First-principles data

ordered In0.625Al0.375As [R3m] was studied in r²SCAN, where its unit-cell parameter a equals 4.201 angstrom and its c equals 82.51 angstrom. Within r²SCAN, Sn4BiTe5 [I4/m] is found to have a unit-cell parameter a of 10.11 angstrom, a c of 6.376 angstrom, a theoretical density of 6.738 g/cc, an avg. NN distance rNN of 3.170 angstrom and a shortest nearest-neighbor distance of 3.166 angstrom. Within r²SCAN, platinum replacing cobalt (Pt_Co) in LaCoIr [Imma] (12.5% Pt substitution) is found to have a unit-cell parameter a of 5.216 angstrom, a unit-cell parameter b of 5.473 angstrom, a c of 7.433 angstrom, a mean dopant-site bond length (CN = 6) of 2.723 angstrom and a relative change in volume per atom of 1.468 %. Germanium replacing vanadium (Ge_V) in VCo3 [Pm-3m] (1/8 substitution) was studied in r²SCAN, where its unit-cell parameter a equals 3.478 angstrom, its mean dopant-site bond length (CN = 12) equals 2.479 angstrom and its relative change in volume per atom equals 0.219 %. Hf2CSb [P63/mmc] was studied in r²SCAN, where its unit-cell parameter a equals 3.424 angstrom and its c equals 13.67 angstrom. PbHfO3 (lead hafnate) [P-1] was studied in r²SCAN, where its unit-cell parameter a equals 3.993 angstrom, its unit-cell parameter b equals 5.845 angstrom and its c equals 6.998 angstrom. Silicon replacing aluminum (Si_Al) (site 2 of 3) in ordered In0.5Al0.5N [Cm] (1/8 substitution) was studied in r²SCAN, where its unit-cell parameter a equals 10.76 angstrom, its unit-cell parameter b equals 6.612 angstrom, its c equals 7.880 angstrom, its mean dopant-site bond length (CN = 4) equals 1.815 angstrom and its relative change in volume per atom equals 0.083 %. Within HSE06, bromine replacing iodine (Br_I) in CsCaI3 (cesium calcium iodide) [R-3c] (1/18 substitution) (remark: doubtful: the cells may differ in a second way, such as a distortion that only some of them made, so their differences needn't come from the stated change) is found to have a unit-cell parameter a of 8.736 angstrom, a c of 21.18 angstrom and a relative change in volume per atom of -1.411 %. Within r²SCAN, ordered Sn0.125Ge0.125Si0.75 [P3m1] is found to have a unit-cell parameter a of 3.945 angstrom and a c of 13.10 angstrom. Within r²SCAN, zirconium replacing calcium (Zr_Ca) (next to 12 Au and 2 Ca) in Ca2Au3Bi [P6/mmm] (1/12 substitution) is found to have a unit-cell parameter a of 9.632 angstrom, a c of 3.566 angstrom, a mean dopant-site bond length (CN = 14) of 3.174 angstrom and a relative change in volume per atom of -1.077 %. Within r²SCAN, In5Ga2P2As5 [Cm] is found to have a unit-cell parameter a of 7.254 angstrom, a unit-cell parameter b of 4.188 angstrom and a c of 24.14 angstrom. Within r²SCAN, Ga7P4As3 [Cm] is found to have a unit-cell parameter a of 17.07 angstrom, a unit-cell parameter b of 3.921 angstrom and a c of 9.597 angstrom. Within r²SCAN+D3(BJ), GaSI [Pmn21] is found to have a unit-cell parameter a of 3.819 angstrom, a unit-cell parameter b of 8.994 angstrom and a c of 5.150 angstrom. Sr2Bi3 [Immm] was studied in PBEsol, where its unit-cell parameter a equals 4.561 angstrom, its unit-cell parameter b equals 7.922 angstrom, its c equals 9.522 angstrom, its theoretical density equals 7.744 g/cc, its avg. NN distance rNN equals 3.335 angstrom and its shortest nearest-neighbor distance equals 3.218 angstrom. Within HSE06, Rb3BAs2 [C2/c] is found to have a unit-cell parameter a of 9.879 angstrom, a unit-cell parameter b of 9.520 angstrom, a c of 9.628 angstrom, a theoretical density of 3.268 g/cc, an avg. NN distance rNN of 2.604 angstrom and a conventional-cell β of 110.6 °. In the lab, Rb3BAs2 (C2/c) shows a = 9.772, b = 9.443, c = 9.649 Å (on the paper's own axes) and a density of 3.334 g/cm³ (monoclinic, single crystal, X-ray density). Ge11Si [Pm] was studied in r²SCAN, where its unit-cell parameter a equals 6.915 angstrom, its unit-cell parameter b equals 3.995 angstrom and its c equals 9.792 angstrom.